{"compound": "SrTeO4 (strontium tellurate)", "space_group": "C2/c", "method": "HSE03", "calculated direct gap Eg,dir [eV]": 2.930}
{"compound": "WMoS4", "space_group": "Pc", "measured": "WMoS4 (alloy, P63/mmc): smallest direct gap = 1.92 eV (80 K, reflectance)", "method": "rev-vdW-DF2", "calculated direct gap Eg,dir [eV]": 1.520}
{"compound": "InGa3Al2N6(100) surface", "space_group": "C2", "system": "14.4 Å slab", "method": "r²SCAN+D3(BJ)", "calculated direct gap Eg,dir [eV]": 2.072}
{"compound": "FeSeS", "space_group": "P213", "system": "(001) surface, 5.5 Å film", "method": "TASK", "remark": "doubtful: the result may owe much to the strain of another method's geometry", "calculated direct gap Eg,dir [eV]": 1.136}